Calculated properties

* CrFe3 (P-6m2): PET-OMat-S (machine-learned potential) (remark: without LO-TO splitting) highest optical phonon frequency at Γ 273 cm^-1
* In4GaB2P7 (Imm2), (010) in-plane biaxial strain of +3%: HSE computed E_gap 1.11 eV
* 21H-silicon carbide, +3% equibiaxial strain in (0001), other strain components zero: HSE computed E_gap 2.36 eV; vs measured: unstrained SiC (α (hexagonal), P63mc): band gap 3.0 eV
* Ta6CrMo5 (Immm): GGA-PBEsol mean density of states in a window of roughly ±0.4 eV centred on E_F 0.792 states/eV per atom
* ordered Sc0.5In0.5N (R-3m): TPSS average electron effective mass 0.69 m_0
* LaPtSbO6 (P-31c): SevenNet-0 (machine-learned potential) E_form -1.80 eV atom⁻¹
* CaVS3 (Pnma): HSEsol computed E_gap 0.00 eV
* Na2O (sodium oxide) (Fd-3m), (111) in-plane biaxial strain of -2%: r²SCAN ΔE vs. the undeformed cell 1.951 meV per atom, half-trace of the in-plane stress tensor (compression negative) -0.376 GPa
* ordered ZrIn0.5Al0.25Ga0.25 (Cmmm), (001) in-plane biaxial strain of -2%: r2SCAN+D3(BJ) (remark: doubtful: the average over energy may be far from the value at the Fermi level itself, and can even change the other way) mean density of states in a window of roughly ±0.4 eV centred on E_F 0.599 states/eV per atom
* Pd (palladium) (Fm-3m), (111) in-plane biaxial strain of -0.75%: AM05 volume 14.4 A^3/atom; vs measured: unstrained Pd (Fm-3m): volume 14.71 Å³/atom (diffraction)
* ordered In0.75Ga0.25Te0.25S0.75 (Pm): HSE computed minimum direct energy gap 2.008 eV
* ErZnSn (P63/mmc): GGA-PBEsol net magnetic moment μ 0.81 μB/atom
* UCo2Ge2 (I4/mmm), +2.4% equibiaxial strain in (001), other strain components zero: WC (remark: doubtful: the cells may be in different spin or electronic states, so their differences needn't come from the stated change) mean density of states in a window of roughly ±0.2 eV centred on E_F 2.869 states/eV per atom, max. atomic spin moment m_s 0.000 μB
* LaRuIrAsP (C222_1): r2SCAN+SOC computed E_gap 0.00 eV
* PdAuCu3In (P3m1): WC computed E_gap 0.00 eV
* CsTaF6 (cesium hexafluorotantalate) (R-3m): HSE E_form -3.38 eV atom⁻¹
* BaSnO3 (barium stannate) (Pm-3m), 12 GPa: WC computed E_gap 1.55 eV; vs measured: BaSnO3 (cubic perovskite, Pm-3m) at ambient pressure: band gap 2.99 eV (single crystal, 300 K, optical absorption)
* SeOCl2 (P2_1/m), 0.5 GPa: r2SCAN+D3(BJ) volume 23.4 A^3/atom
* Hf3FeCo2 (P-3m1): GGA-PBEsol computed E_gap 0.00 eV
* Cs2PdHg2Cl8 (C2/m): rVV10 Voigt–Reuss–Hill shear modulus 7.68 GPa, polycrystalline Young's modulus (Hill) 20.07 GPa, isotropic Poisson ratio (VRH) 0.306, polycrystalline longitudinal elastic wave velocity v_l 2.438 km s⁻¹, transverse wave speed c_T in a polycrystalline solid 1.288 km s⁻¹
* W (tungsten) (Fd-3m), +2.25% equibiaxial strain in (001), other strain components zero: GGA-PBEsol mean density of states in a window of roughly ±0.2 eV centred on E_F 1.431 states/eV per atom, ΔE vs. the undeformed cell 29.19 meV per atom, half-trace of the in-plane stress tensor (compression negative) 12.25 GPa
* Ag2PuCl6 (C2/m): v2-sregTM (remark: doubtful) average electron effective mass 5.96 m_0
* C17H10N5O8Te4 (P-1): HSE06+D3(BJ) (remark: doubtful: the cell isn't fully relaxed) computed E_gap 1.32 eV
* BeZnSeTe (Ima2): GGA-PBEsol volume 22.2 A^3/atom
* C18H12N4 (P-1): rVV10 computed minimum direct energy gap 1.429 eV
* Na2MnF6 (P-31m), spins antiparallel between neighbouring (11-20) planes: TM (remark: doubtful: it includes the strain energy of another functional's geometry) energy referenced to the solution from a ferromagnetic initial guess -3.16 meV per Mn atom
* rhombohedral bismuth ferrite (R3c): HSE computed minimum direct energy gap 3.567 eV, max. atomic spin moment m_s 4.065 μB; vs measured: ordered moment 3.8 μB (for Fe, approximate)
* ordered Ba0.5Sr0.5NiSn (Cm), (001) in-plane biaxial strain of +1.5%: GGA-PBEsol mean density of states in a window of roughly ±0.2 eV centred on E_F 0.565 states/eV per atom, ΔE vs. the undeformed cell 2.408 meV per atom, half-trace of the in-plane stress tensor (compression negative) 1.045 GPa
* BaBiN3 (Pm-3m), in the unit cell of BaBiO3: r²SCAN isotropic Poisson ratio (VRH) 0.338, polycrystalline longitudinal elastic wave velocity v_l 4.386 km s⁻¹, transverse wave speed c_T in a polycrystalline solid 2.171 km s⁻¹, Debye temperature from elastic constants 283.9 K
* CaB2Se4 (Cccm), in the unit cell of CaB2S4: LAK (remark: doubtful) direction-averaged hole mass m_h (harmonic mean) 0.469 m_0
* Zr3MoC4 (I4/mmm): PET-MAD-S 1.6 (machine-learned potential) volume 12.3 A^3/atom
* YScRh2Te2 (P-4m2): GGA-PBEsol lowest optical phonon frequency at Γ (imaginary shown as negative) 104.3 cm^-1